TiSnSSe3, two-dimensional crystal, uniaxially strained by +2% along a shortest lattice vector; DFT (LDA) (remark: without LO-TO splitting); highest phonon wavenumber at q = 0 (without LO–TO splitting): 347 cm⁻¹
SnSi3Ge4 (Cm), Cm order with 46% unlike pairs; GFN1-xTB (tight binding); V/N: 24.1 Å³ per atom
YSc2N3 (I4/mmm); PET-OMat-S (machine-learned potential); bulk modulus B0: 173 GPa
ScCdInO4 (R3m); hybrid DFT (HSE06); theoretical Eg^dir: 2.712 eV
Sn2CGe (R3m); DFT (r2SCAN) (remark: doubtful: it includes the strain energy of another functional's geometry); E_form: 0.64 eV/atom
WMoO6, two-dimensional crystal; hybrid DFT (HSE06) (remark: doubtful); CBM depth below vacuum: 7.34 eV
Cu5FeSe6 (P3m1), +1.5% isotropic strain within the (0001) plane; DFT-PBEsol; density of electronic states g(E) within roughly 0.4 eV on either side of the Fermi level: 0.611 states/eV per atom; spin polarization near EF: -31.16 %; largest local spin magnetic moment μ_spin: 2.333 Bohr magnetons; E(ε) − E(0): 2.389 meV atom⁻¹; average of the two in-plane principal stresses (tension taken as positive): 1.376 GPa
TiMoCo4 (F-43m), +1.5% uniaxial strain along [111]; MACE-MPA-0 (machine-learned potential); E(ε) − E(0): 1.438 meV atom⁻¹; axial stress under uniaxial loading (tensile positive): 2.462 GPa
SrPbTi2O6 (P4/mmm), ordered, space group P4/mmm, 67% unlike pairs; DFT-PBEsol (remark: doubtful: the cell's symmetry or starting geometry may have kept it from a lower structure); V/N: 12.0 Å³ per atom
HfTi2Ni2Si3 (Pm), +2% isotropic strain within the (001) plane; DFT-PBEsol; density of electronic states g(E) within roughly 0.2 eV on either side of the Fermi level: 1.017 states/eV per atom; E(ε) − E(0): 2.432 meV atom⁻¹; average of the two in-plane principal stresses (tension taken as positive): 1.496 GPa
HfNb2O6 (C222); revPBE; density of electronic states g(E) within roughly 0.2 eV on either side of the Fermi level: 0.606 states/eV per atom
GdCuSn (P63mc), +2% uniaxial strain along [1-100]; revTPSS; largest local spin magnetic moment μ_spin: 6.750 Bohr magnetons [measured: unstrained GdCuSn (P63mc): ordered moment = 6 μB (polycrystal, for Gd, 4 K, neutron powder diffraction)]